{"compound": "GaAlP2", "space_group": "P3m1", "system": "neutral P-on-Al antisite, 36-atom cell, from the pure elements", "method": "GGA-PBE", "formation energy E_f [eV]": 2.95}
{"compound": "MgZnO2", "space_group": "P3m1", "system": "(11-20) surface, 8.2 Å film", "method": "BLYP", "ionisation energy [eV]": 5.62}
{"compound": "Al2As4In3P", "space_group": "Cm", "system": "neutral P-on-As antisite defect (P_As) (next to 1 Al and 3 In), 30-site supercell, all Δμ = 0 relative to the elemental phases", "method": "PET-OMat-S (machine-learned potential)", "formation energy E_f [eV]": -0.15}
{"compound": "InGaN2", "space_group": "P3m1", "system": "(11-20) surface, 8.5 Å film", "method": "GGA-PBE", "calculated Eg^dir [eV]": 0.657, "measured": "In0.5Ga0.5N (alloy, wurtzite, P63mc): band gap 1.75 eV (film, 295 K, optical absorption)"}
{"compound": "Sn3CGe2", "space_group": "P3m1", "system": "(11-20) surface, 8.3 Å film", "method": "PET-MAD-S 1.6 (machine-learned potential)", "surface energy per unit area [J/m^2]": 0.65}
{"compound": "Ga2NiSe4", "space_group": "I-42m", "system": "(101) surface plane, 9.8 Å thick layer", "method": "GGA-PBE", "mean nearest-neighbor separation [Å]": 2.374, "film thickness (nucleus to nucleus) [Å]": 9.007, "minimum interatomic distance [Å]": 2.308}
{"compound": "CoFe2Ni3", "space_group": "C2", "method": "GGA-PBE", "magnetic moment per atom [μB per atom]": 1.46}
{"compound": "RhRu", "space_group": "C2/m", "system": "(001) surface plane, 16.5 Å thick layer", "method": "GGA-PBEsol", "surface energy per unit area [J/m^2]": 2.96}
{"compound": "FeSbV", "space_group": "F-43m", "method": "GGA-PBEsol", "E_f [eV atom⁻¹]": -0.28}
{"compound": "Ti2PtZn", "space_group": "P4mm", "method": "MACE-MPA-0 (machine-learned potential)", "Voigt–Reuss–Hill shear modulus [GPa]": 51.14, "E_VRH [GPa]": 136.2, "c11 [GPa]": 170.8, "c12 [GPa]": 140.3, "c13 [GPa]": 108.9, "c33 [GPa]": 161.9}
{"compound": "ordered Ge0.5Si0.5O2", "space_group": "Cmmm", "system": "(010) surface plane, 12.3 Å thick layer", "method": "PET-MAD-S 1.6 (machine-learned potential)", "surface energy per unit area [J/m^2]": 1.20}
{"compound": "ordered CdSe0.8Te0.2", "space_group": "F222", "method": "GGA-PBE", "cell parameter a [Å]": 6.294, "b-axis length [Å]": 6.296, "c lattice constant [Å]": 31.33, "mass density [g cm⁻³]": 5.380, "mean nearest-neighbor separation [Å]": 2.709, "average distance d_avg from Te to the 4 nearest atoms [Å]": 2.830}